DFT results

## monoclinic lutetium tellurate (Lu₂TeO₆) in P2₁/c
DD-r2SCANH with spin-orbit coupling results
calculated band gap: 6.75 eV

## orthorhombic SrCaAg in Cmcm
DFT (r2SCAN) results
volume: 36.6 Å³/atom

## calcium oxide (CaO), start: r²SCAN
GW (G₀W₀@r2SCAN) results
calculated band gap: 6.45 eV
experimental value: band gap 6.9 eV (direct, from optical data)

## P4S5 in P21/m
r2SCAN+rVV10 results
volume: 23.0 Å³/atom
experimental value: volume 23.20 Å³/atom (diffraction)

## Sr2OTe in P3121
hybrid DFT (HSE06) results
calculated band gap: 3.30 eV

## orthorhombic Mn₃Ni₂Ga in Pmmm
DFT (r2SCAN) results
formation energy: -0.24 eV/atom

## rhombohedral Ca₄NiO₅ in R3̄m, transition: Néel
r2SCAN+U fit to orders, Monte Carlo results
Néel temperature by the fit to orders: 31 K

## WICl2 in Ama2
r2SCAN+U results
volume: 28.4 Å³/atom